TaZr2N3 (I4/mmm), uniaxial ε_[100] = +4.5%, ε_⊥ = 0 / r²SCAN+rVV10 / density of states within about 0.2 eV of the Fermi energy 0.385 states/eV per atom
SnPbGe2 (Pmn21), -3% biaxial strain in the (001) plane, other dimensions held / r2SCAN meta-GGA (remark: doubtful) / E_strain 21.26 meV/atom
LuNbSe6, nanosheet / WC / theoretical E_g 0.00 eV
MgZn4O5 (R3m) / rigid-ion Morse (force field) / elastic constant C44 31.44 GPa
SnZrO3 (R3m) / SevenNet-l3i5 (machine-learned potential) / G_H 40.10 GPa / E_VRH 107.2 GPa / elastic constant C11 202.2 GPa / elastic constant C12 108.1 GPa / elastic constant C13 67.36 GPa / elastic constant C33 133.3 GPa
NbWFe2Ga4Ge4 (I-42m) / GGA-PBE (remark: not the ground state) / density of states within about 0.4 eV of the Fermi energy 0.570 states/eV per atom / spin polarisation in the vicinity of the Fermi level -13.45 % / highest spin magnetic moment among all atomic sites 1.695 μ_B
KFeSSe (Cc), +2.4% biaxial strain in the (001) plane / GGA-PBE (remark: not the ground state) / length of lattice vector a 7.345 Å / length of lattice vector b 11.83 Å / c 5.455 Å / ρ 3.136 g/cm³ / average distance from each atom to its closest neighbor 2.504 Å / minimum first-shell coordination distance d_min of Se 2.331 Å
ordered Mg0.8Zn0.2O (R-3m) / vdW-DF-cx / directional harmonic mean hole mass ⟨1/m_h*⟩⁻¹ 1.171 m0
YScIn2N4 (Cm), +2% (100) biaxial strain / GGA-PBEsol / theoretical E_g 0.94 eV
InGaAlP3 (P3m1), ε_[1-100] = -0.75%, uniaxial / HSE06@PBE / theoretical smallest direct gap 1.736 eV
spinel Y2CaS4 / PET-OMAD-S+D3(BJ) (machine-learned potential) / elastic constant C44 30.64 GPa
alpha-cristobalite silica, ε_[001] = -2%, uniaxial / HSE06@PBE / theoretical smallest direct gap 7.439 eV; vs experiment: unstrained SiO2 (P42/mnm): optical gap 8.75 eV (single crystal, 290 K, optical absorption threshold)
SnCN2 (Ima2) / GGA-PBE / density of states within about 0.2 eV of the Fermi energy 0.081 states/eV per atom
KLaTi2O6 (I-42m), +1.5% (001) biaxial strain / GGA-PBEsol / average volume per atom 11.9 Å³/atom
LaScO3 (P3m1), on the lattice of LaYO3 / GGA-PBEsol / theoretical E_g 3.33 eV; vs experiment: unstrained LaScO3 (Pnma): band gap 6.0 eV (onset of optical conductivity)
Na2Ti3CrO9 (C2/m) / PBE+U / magnetic moment 0.13 μB per atom
Sb2STe2 (R3m), pressurized to 1.5 GPa / HSEsol (remark: doubtful: the step to a band edge, which was taken from another method's bands, may not hold here) / theoretical smallest direct gap 0.514 eV
MgHgZn2Te4 (P-4m2), -2.25% uniaxial strain along [100], other dimensions held / PET-OMat-S (machine-learned potential) / frequency of the lowest Γ-point optical mode (negative values denote imaginary frequencies) 28.07 cm-1
Zr2MoTiSe8, sheet / HSE06 hybrid DFT / magnetic moment 0.04 μB per atom
Al3As2P (P3m1) / HSE06 hybrid DFT / theoretical E_g 2.06 eV
CaTi2Pb2 (P4/nmm) / SevenNet-0 (machine-learned potential) / enthalpy of formation 0.12 eV atom⁻¹
titanium(III) oxide (R3m) / GGA-PBEsol / average volume per atom 10.7 Å³/atom; vs experiment: Ti2O3 (R-3c): volume 10.44 Å³/atom (diffraction)
TaAlCo6 (P-6m2) / MACE-MPA-0 (machine-learned potential) / elastic constant C44 58.65 GPa / Poisson's ratio from the Hill-averaged bulk and shear moduli 0.351 / v_L (polycrystal) 5.372 km s⁻¹ / transverse sound velocity v_t of the polycrystalline aggregate 2.575 km s⁻¹ / Debye temperature from elastic constants 378.1 K
HfPdNi2Ge2 (P4mm), under +1.2% shear between [100] and [001] / GGA-PBEsol / density of states within about 0.2 eV of the Fermi energy 0.991 states/eV per atom / E_strain 0.103 meV/atom / σ_shear 0.216 GPa